DFT results

Crystal & Symmetry & Case & Functional & Remark & Result & observed \\
\hline
NaAuBaTeSe & P2 & - & r²SCAN+rVV10 & - & theoretical band gap 2.20 eV & - \\
NbRu7 & Cmm2 & - & DFT (PBEsol) & - & volume 13.8 Å³/atom & - \\
As4O7 & P-1 & - & r²SCAN+D3(BJ) & - & lowest optical phonon at the zone centre (negative if imaginary) 50.04 cm⁻¹ & - \\
AlLa2Y & P4mm & - & DFT (r2SCAN) & - & resistivity times mean free path, ρλ (in the basal plane) 13.90 10⁻¹⁶ Ω m²; resistivity times mean free path, ρλ (along c) 22.66 10⁻¹⁶ Ω m² & - \\
Sc5In3N8 & Pmmm & - & r²SCAN0 & - & theoretical band gap 2.83 eV & - \\
SrPbFeNbO6 & F-43m & - & PET-OMat-S (machine-learned potential) & not the ground state & volume 12.7 Å³/atom & - \\
L12-ordered Fe3Pt & - & (110)-plane biaxial strain: +2.4%, cell clamped out of plane & DFT (r2SCAN) & without LO-TO splitting & highest zone-center phonon 254 cm-1 & - \\
PbZn4Te5 & Imm2 & - & PET-OMAD-S (machine-learned potential) & - & lowest optical phonon at the zone centre (negative if imaginary) 17.83 cm⁻¹ & - \\
aluminum niobate & I4_1md & with the lattice vectors of GaNbO4 & DFT (PBEsol) & - & theoretical band gap 2.05 eV & - \\
ZrNiAgAl & P-3m1 & - & DFT (r2SCAN) & - & volume 16.5 Å³/atom & - \\
β-nickel monoaluminide & - & - & DFT-LDA & - & volume 11.4 Å³/atom & volume = 11.96 Å³/atom (diffraction) \\
MoPd3 & Pmm2 & - & PET-OMAD-S (machine-learned potential) & - & volume 14.6 Å³/atom & - \\
BiSb3P4Te4 & P1 & - & vdW-DF-cx & doubtful: the gap is so narrow that the bands may be inverted & hole mass (harmonic mean over directions) 0.425 m_e & - \\
Hf4Au4InGa3 & P-43m & at 2 GPa & hybrid DFT (HSE06) & - & lowest optical phonon at the zone centre (negative if imaginary) 86.19 cm⁻¹ & - \\
YRhGe3 & I4mm & - & DFT (r2SCAN) & - & formation energy -0.66 eV/atom & - \\
NaSbSe2 & R-3m & (11-20) plane strained biaxially by +0.75% & hybrid DFT (HSE06) & without LO-TO splitting & highest zone-center phonon 195 cm-1 & - \\